Computed values

According to r2SCAN+rVV10, TiSnCl6 [R-3] has a bulk elastic modulus of 27 GPa. According to DFT-r2SCAN, orthorhombic sodium zinc antimonide [Pbca, No. 61] has a bulk elastic modulus of 44 GPa. According to r2SCAN+rVV10, tetragonal Ag2HgZn2 [I4mm, No. 107] has a bulk elastic modulus of 100 GPa. At the DFT-r2SCAN level, orthorhombic SrSb4Te6I2 [C2221, No. 20] shows a bulk elastic modulus of 12 GPa. At the DFT-r2SCAN level, HgCdI4 [P-4m2] shows a bulk elastic modulus of 9 GPa. At the DFT-r2SCAN level, orthorhombic NaLaRh2O6 [Pmn21, No. 31] shows a bulk elastic modulus of 180 GPa. Experiment gives Lu2O3 (Ia-3) a bulk modulus of 144 GPa (powder, equation of state). According to DFT-r2SCAN, rhombohedral lutetium(III) oxide [R-3c, No. 167] has a bulk elastic modulus of 165 GPa. According to r2SCAN+rVV10, orthorhombic TiSn2O4 [Pbam, No. 55] has a bulk elastic modulus of 68 GPa.